First-principles data

Formula; Space group; Case; Theory; Remark; Result; experiment
NbHf5TiC7; Cm, No. 8; V_C^{0} center (site 5 of 7), 42-atom supercell; r2SCAN meta-GGA; -; density of states within about 0.4 eV of the Fermi level 0.196 states/eV per atom; -
GaAuZr; -; (110)-oriented slab, thickness ≈ 13 Å, Tl substituted for the outermost Ga; r2SCAN meta-GGA; -; density of states within about 0.2 eV of the Fermi level 0.576 states/eV per atom; -
ZrCd3; Pm-3m; neutral C interstitial, 32-atom cell, Cd-rich; PET-OMat-S (machine-learned potential); -; formation energy 0.5 eV; -
Sn4Mn4Y2La; Immm, No. 71; -; PBEsol+DMFT; -; "largest lasting moment of a d shell in the paramagnet 3.656 μB; largest instantaneous moment of a d shell 3.769 μB"; -
AuMgCa2; P4/mmm, No. 123; -; HSE06 hybrid DFT; doubtful: it includes the strain energy of another functional's geometry; formation energy -0.4 eV per atom; -
Ta3NbW4; Pmmm; neutral Ta vacancy (site 1 of 2), 32-atom cell, from the pure elements; GGA-PBEsol; -; formation energy 5.1 eV; -
Rh2Ni2AsP; P4mm; -; r2SCAN-L; -; density of states within about 0.4 eV of the Fermi level 0.260 states/eV per atom; -
A15 V3Ge; -; Re_V center, 1 out of 24; r2SCAN+SOC; -; density of states within about 0.4 eV of the Fermi level 1.092 states/eV per atom; -
Zn2GeTe4; I-42m; (101) surface, 21.3 Å film; HSEsol; -; theoretical band gap 1.5 eV; -
(10-10)-oriented Al2GaN3 surface; P31m, No. 157; 14.1 Å slab; r2SCAN meta-GGA; -; theoretical band gap 3.2 eV; Al2GaN3 (alloy, P63mc): band gap = 4.87 eV (film, optical transmittance and reflectance)
(110)-oriented Al4Ni surface; I4/mmm, No. 139; 5.9 Å slab; optB86b-vdW; doubtful; density of states within about 0.2 eV of the Fermi level 0.461 states/eV per atom; -
MgCu2SiSe3Te; Cm; -; DFT-LDA; -; "theoretical widest gap near the Fermi level 0.622 eV; theoretical gap between filled and empty levels 0.622 eV"; -
hexagonal Gd2O3; P-3m1, No. 164; -; GAM; -; "theoretical widest gap near the Fermi level 2.471 eV; theoretical gap between filled and empty levels 2.471 eV"; Gd2O3 (Ia-3): band gap = 5.6 eV
CuCa2O3; Immm, No. 71; Sn_Ca center, 1 out of 10; AM05; doubtful: it includes the strain energy of another functional's geometry; substitution energy 4.5 eV; -
Au4AgCu2Sn5; P3m1; neutral Ag-on-Sn antisite (site 5 of 5), 36-atom cell, from the pure elements; DFT-LDA; doubtful: it includes the strain energy of another functional's geometry; formation energy 0.9 eV; -
(100)-oriented ThCl4 surface; I41/a, No. 88; 6.4 Å slab; HSE06 hybrid DFT; doubtful: the cells may differ in a second way, such as a distortion that only some of them made, so their differences needn't come from the stated change; ionization energy 9.2 eV; -